First-principles data

Crystal; Symmetry; Case; Functional; Remark; Volume per atom [Å^3/atom]; expt.
Ti5TeS3; Cm; -; PBEsol; -; 17; -
alpha-diplatinum silicide; -; -; PBEsol; -; 15; volume 15.49 Å³/atom (diffraction)
V3Ta2Al; P4/mmm; -; PBEsol; -; 15; -
Cs2NaSbO4; I-4; at 0.5 gigapascals; HSE06; -; 22; -
CaMgPb2P4; I-42m; -; PBEsol; -; 28; -
PdRu7Ge4; P-3m1; -; PBEsol; -; 14; -
W2MoSe4Te2; P3m1; -; r²SCAN+D3(BJ); -; 23; -
In3Al2BAs6; P3m1; -; MACE-MPA-0 (machine-learned potential); -; 25; -
CrRhTe; Cmcm; at 4 GPa; HSE06+D3(BJ); -; 17; -
BaCdIn; C2/m; -; PBEsol; -; 31; -
Mo2Rh3; I4/mmm; -; PET-OMat-S (machine-learned potential); -; 15; -
ordered Al0.25In0.75P0.25Sb0.625As0.125; Cm; -; PET-OMAD-S (machine-learned potential); -; 30; -
V3MoC4; P4/mmm; -; MACE-MPA-0 (machine-learned potential); -; 9; -
In3PtAu2; P4/mmm; -; r²SCAN; -; 19; -
Ca4ZnSn2; R-3m; -; LDA; -; 28; -
RuNiPt5Al; Pmm2; -; r²SCAN; -; 14; -
montroydite (HgO); Pnma; -; LDA; doubtful: it relaxed to a cell whose proportions differ from the given one's by over 8%; 14; volume 16.07 Å³/atom (diffraction)
Ir4Rh4Zn4Al3Ge; P-42m; -; r²SCAN; -; 13; -
ZrNiGe4; P4/mmm; (001) biaxial strain, ε = +2%; PBEsol; -; 18; -
Ca3SiO; Imma; +2% uniaxial strain along [100]; LDA; -; 20; unstrained Ca3SiO (Pnma): volume 20.98 Å³/atom (diffraction)
strontium orthogermanate; Fddd; uniaxially strained by -0.8% along [100]; r²SCAN; -; 16; -
Zr3Co4Si4; Immm; (001) biaxial strain, ε = -0.8%; PET-MAD-S 1.6 (machine-learned potential); -; 14; -
Nb3VO10; Pm; -; r²SCAN; -; 14; -
ordered Ag2In0.5Ga0.5; Cmcm; (100) biaxial strain, ε = -0.5%; PET-OMAD-S (machine-learned potential); -; 17; -
Ba2Pd6GaAs; R-3m; -; PBEsol; -; 21; -
zircon-type hafnium orthosilicate; -; -; AM05; -; 11; volume 10.73 Å³/atom (diffraction)
C6H15Cl3CuN2O; Pna21; at 0.5 GPa; CHGNet 0.3.0+D3(BJ) (machine-learned potential); -; 9; C6H15Cl3CuN2O (Pna21) at ambient pressure: volume 9.76 Å³/atom (93 K, diffraction)
VGe; P213; -; HSE06; -; 14; -
Ca2CrO4; I4/mmm; -; PBEsol; -; 11; -
ordered MnNi2Si0.5Ge0.5; P4/mmm; -; PBEsol; -; 11; -
TiAlRu; Pmma; -; PET-OMAD-S (machine-learned potential); -; 15; -
ZrVCu2Ga4; P4mm; +1.5% uniaxial strain along [100]; PBEsol; -; 15; -